Simulation summary

rev-vdW-DF2 run on Ba2SbTaO6 (space group R-3), at 6 GPa finished: average electron effective mass = 0.49 m_e
r2SCAN+rVV10 run on Ge6SnTe8 (space group R-3), +0.75% shear strain between [11-20] and [0001] finished: mean distance to the closest neighbouring atom = 2.733 angstrom, shortest Sn–X distance (X in the first shell) = 2.966 angstrom, maximum distance from Sn to its first-shell neighbors = 2.968 angstrom
PBEsol run on P4 Pb3 (space group P-43m, no. 215) finished: D(E) averaged from about 0.2 eV below to about 0.2 eV above EF = 0.174 states/eV per atom, Hill shear modulus = 17.14 GPa, E_Hill = 40.66 GPa, single-crystal elastic constant C11 = 39.57 GPa, single-crystal elastic constant C12 = 12.61 GPa, single-crystal elastic constant C44 = 20.12 GPa
PBEsol+SOC run on Ir7Ni (space group Fm-3m) finished: magnetic moment = 0.2 μ_B/atom
r²SCAN run on Co1 Ge2 Ni2 Ti1 (space group P4mm, no. 99) finished: ΔEf = -0.3 eV per atom
HSE06 run on ZrCo5 (space group F-43m) (remark: doubtful: the run may have ended in a false, metastable or unconverged electronic or spin state) finished: D(E) averaged from about 0.2 eV below to about 0.2 eV above EF = 0.663 states/eV per atom, spin polarisation of the electronic states near the Fermi level = -38.69 %, largest on-site spin moment = 1.932 μB
PBEsol run on modified spinel Mg2SiO4, at a pressure of 5 GPa finished: median ħω of optical transitions = 12.31 eV
r²SCAN run on Ag1 Li1 P2 Sr2 (space group P-6m2, no. 187) finished: Debye temperature derived from elastic moduli = 352.7 K
r2SCAN+D3(BJ)-ATM run on Nb1 P2 (space group C2/m, no. 12), biaxially strained by +3% in the (001) plane finished: V/N = 16 Å³ per atom
SevenNet-0 (machine-learned potential) run on Ce3 N1 Zn1 (space group P4/mmm, no. 123), at the lattice parameters of La3ZnN finished: bulk modulus B0 = 27 GPa
PBEsol run on Fe1 Ir4 (space group C2/m, no. 12), biaxially strained by -2% in the (001) plane finished: D(E) averaged from about 0.4 eV below to about 0.4 eV above EF = 0.956 states/eV per atom, largest on-site spin moment = 2.207 μB, total energy per atom referenced to zero strain = 22.75 meV per atom, mean in-plane stress σ∥ (positive = tensile) = -13.94 GPa
sX-LDA run on LiNbRhTl (space group F-43m) finished: calculated electronic band gap = 0.9 eV
PBEsol run on Ca2 La1 O6 Ta1 (space group R-3, no. 148) finished: Debye temperature derived from elastic moduli = 454.4 K
LAK run on C1 Mg1 N2 (space group P63/mmc, no. 194) finished: average electron effective mass = 0.73 m_e
SevenNet-l3i5 (machine-learned potential) run on Cr3 Sc1 Ti2 (space group P4/mmm, no. 123) (remark: not the ground state) finished: minimum optical phonon frequency ω_min at the Γ point (imaginary modes negative) = 73.51 cm-1
BLYP run on Bi1 Sb1 Sn2 Te5 (space group P1, no. 1), ordering with P1 symmetry, 67% of pairs unlike (remark: doubtful: it includes the strain energy of another functional's geometry) finished: ΔEf = -0.1 eV per atom
GFN1-xTB (tight binding) run on karrooite (MgTi2O5) (space group Cmcm) finished: V/N = 10 Å³ per atom [measured: volume 11.37 Å³/atom (diffraction)]
PET-OMat-S (machine-learned potential) run on Mn2Pt3Al (space group P4mm) (remark: without LO-TO splitting) finished: top zone-centre optical mode = 310 cm-1
r2SCAN+rVV10+SOC run on Cu2 Te1 (space group P4/nmm, no. 129) finished: D(E) averaged from about 0.2 eV below to about 0.2 eV above EF = 0.236 states/eV per atom, E − E(C2/m) = 96.34 meV per atom
r²SCAN run on paramontroseite VO2 (space group Pnma), +2% uniaxial strain along [001], other dimensions held finished: mean distance to the closest neighbouring atom = 1.851 angstrom, shortest O–X distance (X in the first shell) = 1.844 angstrom, maximum distance from O to its first-shell neighbors = 2.090 angstrom
PBEsol run on La1 O6 Sc3 (space group Imm2, no. 44), biaxially strained by +1% in the (010) plane finished: hole effective mass (harmonic mean over directions) = 1.078 m_e, total energy per atom referenced to zero strain = 2.330 meV per atom, mean in-plane stress σ∥ (positive = tensile) = 3.248 GPa
PBEsol run on Sb2 Te3 (space group R-3c, no. 167), uniaxial [1-100] strain of -2% finished: total energy per atom referenced to zero strain = -1.874 meV per atom, stress along the uniaxial loading direction (positive for tension) = 0.233 GPa
HSE06+D3 run on Au1 Cl3 (space group P21/c, no. 14), biaxially strained by -1% in the (001) plane finished: V/N = 28 Å³ per atom [measured: unstrained Au1 Cl3 (P21/c): volume 26.81 Å³/atom (diffraction)]
r2SCAN+SOC run on YHg2Al2 (space group I4/mmm) finished: D(E) averaged from about 0.2 eV below to about 0.2 eV above EF = 0.220 states/eV per atom